{"formula": "Al₂AsSb", "sg": "R3m, rhombohedral", "xc": "HSE06@PBE", "calculated band gap [eV]": 0.99}
{"formula": "MgZnO2", "sg": "Pmc21", "case": "+2% uniaxial strain along [100]", "xc": "PET-MAD-S 1.6 (machine-learned potential)", "lowest optical phonon at the zone centre (negative if imaginary) [cm⁻¹]": 102.4}
{"formula": "Na2Li2TeSe3", "sg": "P3m1", "case": "at 1 GPa", "xc": "PBE", "remark": "doubtful: the gap is so narrow that the bands may be crossed or inverted", "calculated smallest direct gap [eV]": 0.061}
{"formula": "Sr₂TiNbO₆", "sg": "P4/mmm, tetragonal", "case": "-0.8% uniaxial strain along [100]", "xc": "PBE", "density of states within about 0.2 eV of the Fermi level [states/eV per atom]": 0.202, "energy relative to the unstrained cell [meV/atom]": 0.857, "uniaxial stress, positive in tension [GPa]": -2.434}
{"formula": "Al2PBi", "sg": "R-3m", "xc": "LDA", "volume [Å³ per atom]": 20.0}
{"formula": "In₂PSb", "sg": "P3m1, trigonal", "xc": "PET-OMAD-S (machine-learned potential)", "lowest optical phonon at the zone centre (negative if imaginary) [cm⁻¹]": 39.84}
{"formula": "LaMnAsBi", "sg": "I4/mmm, tetragonal", "xc": "PET-OMat-S (machine-learned potential)", "remark": "without LO-TO splitting", "highest zone-center phonon [cm⁻¹]": 187}
{"formula": "Pt₃In₇", "sg": "Im-3m, cubic", "xc": "PBEsol", "volume [Å³ per atom]": 21.1, "measured": "volume = 20.95 Å³/atom (293 K, diffraction)"}
{"formula": "TlNbO₄", "sg": "Cmmm, orthorhombic", "xc": "PBE", "volume [Å³ per atom]": 13.8}
{"formula": "Pb₄SnSe₄Te", "sg": "R3m, rhombohedral", "xc": "rVV10", "calculated smallest direct gap [eV]": 0.209, "measured": "Pb4SnSe4Te (alloy, Fm-3m): band gap = 0.14 eV (300 K, handbook value)"}
{"formula": "anatase (TiO₂)", "case": "-2% biaxial strain in the (001) plane", "xc": "PBEsol", "energy relative to the unstrained cell [meV/atom]": 7.934, "mean in-plane stress, positive in tension [GPa]": -5.394}
{"formula": "GaAl", "sg": "C2/m, monoclinic", "case": "+3% biaxial strain in the (001) plane, other dimensions held", "xc": "PBEsol", "remark": "doubtful: the k-mesh, or the interpolation on it, may be too coarse", "density of states within about 0.2 eV of the Fermi level [states/eV per atom]": 0.394}